First-principles data

ordered Ga0.5Al1.5BP3 (No. 8), biaxially strained by -3% in the (100) plane; DFT-PBE; atomic volume: 16.8 Å3/atom
ordered Si0.5Sn0.5 (No. 186); DFT-r2SCAN; atomic volume: 27.2 Å3/atom
fluorite calcium fluoride; DFT-PBE; atomic volume: 13.9 Å3/atom [expt.: volume 13.58 Å³/atom (diffraction)]
ordered Hf0.5Zr0.25Ti0.25S2 (No. 10), +4.5% [010] uniaxial strain; PET-OMat-S+D3(BJ) (machine-learned potential); atomic volume: 21.3 Å3/atom
HfGeSi2O8 (No. 156); DFT-PBE; atomic volume: 21.6 Å3/atom
2H-cuprous aluminate; PET-MAD-S 1.6 (machine-learned potential); atomic volume: 9.9 Å3/atom [expt.: volume 9.99 Å³/atom (diffraction)]
zinc silicon nitride (No. 160), biaxially strained by +0.8% in the (0001) plane; DFT-PBE; atomic volume: 10.9 Å3/atom
PtPd3Ge2Si2 (No. 6), external pressure of 6 GPa; DFT-r2SCAN; atomic volume: 15.0 Å3/atom